DFT results

We ran PET-MAD-S 1.6 (machine-learned potential) on MgHg₃SeTe₃ in R3m, rhombohedral and found that its elastic constant C44 is 9.96 GPa, its Poisson's ratio (Hill average) is 0.359, its longitudinal speed of sound in a polycrystal is 2.908 km/s, its transverse speed of sound in a polycrystal is 1.365 km/s and its elastic Debye temperature is 141.9 K.

We ran r2SCAN meta-GGA on Ge5Si2C in P3m1 (+1.5% uniaxial strain along [11-20], other dimensions held) and found that its computed band gap is 0.00 eV.

When LaRh₂Si₂C in I4/mmm, tetragonal is calculated with r2SCAN meta-GGA, the density of states within about 0.2 eV of the Fermi level is 0.429 states/eV per atom.

When bismuthinite (Bi2S3) in Pnma (+3.6% shear strain between [010] and [100]) is calculated with HSE06+D3, the lowest optical phonon at the zone centre (negative if imaginary) is 15.30 cm⁻¹.

We ran SCAN+rVV10 on HgBe₃S₂Se₂ in Pmm2, orthorhombic (-0.8% equibiaxial strain in (001)) and found that its energy relative to the unstrained cell is 1.038 meV/atom and its mean in-plane stress, positive in tension is -1.000 GPa.

When In3N2P in P3m1 (+3% uniaxial strain along [11-20]) is calculated with mBEEF, the density of states within about 0.4 eV of the Fermi level is 0.061 states/eV per atom.

When AgPdH₃ in P6₃/mmc, hexagonal is calculated with HSE06 hybrid DFT (remark: without LO-TO splitting), the highest zone-center phonon frequency is 1440 cm⁻¹.

When Mg₂SiGeP₄ in I4̄, tetragonal is calculated with r2SCAN+rVV10, the volume is 21.3 Å³ per atom.

We ran DFT-LDA on SnGe₅Si₂ in Cmm2, orthorhombic (+3% equibiaxial strain in (001)) and found that its computed band gap is 0.00 eV.

We ran r2SCAN meta-GGA on Cd₂SnSiAs₄ in I4̄, tetragonal and found that its hole mass (harmonic mean over directions) is 0.117 m_e.

We ran GGA-PBEsol on α-ditantalum carbide and found that its resistivity times mean free path, ρλ (along c) is 19.89 10⁻¹⁶ Ω m².

When InGaAl₃N₅ in R3m, rhombohedral (+3% equibiaxial strain in (0001)) is calculated with PET-OMAD-S (machine-learned potential), the mean lattice thermal conductivity at 300 K is 56.56 W/(m K), the lattice thermal conductivity across the c axis at 300 K is 72.60 W/(m K) and the mean lattice thermal conductivity at 300 K with a single isotope of each element is 57.67 W/(m K).

We ran r2SCAN+rVV10 on TiMoTe4 in Pmmn (on the lattice of ZrMoTe4) and found that its mean distance to the nearest neighbour is 2.760 Å and its mean distance from the Ti site to its 6 nearest neighbours is 2.786 Å.

When Zr₃Sc₃Ru₂Pt₄ in I4/mmm, tetragonal is calculated with r2SCAN+D3(BJ)+SOC (remark: doubtful), the energy of mixing from Sc3RuPt2 and Zr3RuPt2 in the P4/mmm structure is -8.279 meV/atom.

We ran PET-OMAD-S (machine-learned potential) on InAl₂P₃ in Pmn2₁, orthorhombic and found that its shear modulus (Hill average) is 37.42 GPa, its Young's modulus (Hill average) is 96.50 GPa, its Poisson's ratio (Hill average) is 0.289, its Vickers hardness (empirical estimate) is 5.651 GPa, its longitudinal speed of sound in a polycrystal is 6.187 km/s and its transverse speed of sound in a polycrystal is 3.369 km/s.

When KLi₂F₃ in I4/mmm, tetragonal is calculated with r2SCAN+D3(BJ), the volume is 11.1 Å³ per atom.

When Ru₅Ni in P6̄m2, hexagonal is calculated with r2SCAN+rVV10, the volume is 13.0 Å³ per atom.

When Ti4InSnC2 in P-6m2 is calculated with GGA-PBEsol, the formation energy is -0.80 eV per atom.

When ZrTiPt2Si2 in P-4m2 (-1.6% biaxial strain in the (100) plane) is calculated with MACE-MPA-0+D3(BJ) (machine-learned potential), the volume is 17.3 Å³ per atom.

We ran GGA-PBEsol on K2Li4AsSb in Pmm2 and found that its formation energy is -0.57 eV per atom.

We ran PET-OMat-S (machine-learned potential) on barium monosilicide (BaSi) in Imma, orthorhombic and found that its volume is 29.9 Å³ per atom. When BaSi (Cmcm) is measured, the volume is 30.97 Å³/atom (diffraction).

We ran GGA-PBEsol on MgZn2SeTe2 in P3m1 and found that its elastic Debye temperature is 213.0 K.

We ran PET-MAD-S 1.6 (machine-learned potential) on Cu2HgGeTe2SSe in Cm (+1.2% uniaxial strain along [001]) and found that its volume is 25.2 Å³ per atom.

When Sc₄MgAg in P4/mmm, tetragonal is calculated with r2SCAN+SOC, the volume is 23.0 Å³ per atom.

We ran rev-vdW-DF2 on Cd4MgTe5 in I-4m2 (remark: doubtful: it includes the strain energy of another functional's geometry) and found that its formation energy is -0.48 eV per atom.

When CaGa2SiN4 in I-42m (at 3 GPa) is calculated with r2SCAN+D3(BJ), the volume is 11.3 Å³ per atom.

When MgGa₂PbN₄ in Pmm2, orthorhombic is calculated with PET-MAD-S 1.6 (machine-learned potential), the volume is 13.3 Å³ per atom.

We ran GW (G0W0 from r2SCAN) on Al₆PAs₅ in P4̄m2, tetragonal (P = 1 GPa) and found that its computed band gap is 2.16 eV.

When Al₂B₂P₃As in P3m1, trigonal is calculated with GGA-PBEsol, the formation energy is -0.14 eV per atom.

We ran HSE06 hybrid DFT on CaSr₅As₄ in P3̄m1, trigonal (remark: doubtful) and found that its mean electron effective mass is 0.49 electron masses.

We ran GGA-PBEsol on Cd₅Cu in P3̄m1, trigonal and found that its density of states within about 0.2 eV of the Fermi level is 0.297 states/eV per atom, its elastic constant C11 is 66.85 GPa, its elastic constant C12 is 74.65 GPa, its elastic constant C13 is 60.31 GPa, its elastic constant C33 is 77.13 GPa and its elastic constant C44 is 15.91 GPa.

We ran optB88-vdW on MoCoAl₂ in P4/mmm, tetragonal (remark: not the ground state; doubtful) and found that its density of states within about 0.2 eV of the Fermi level is 0.911 states/eV per atom and its mean Fermi velocity is 2.612 10⁵ m/s.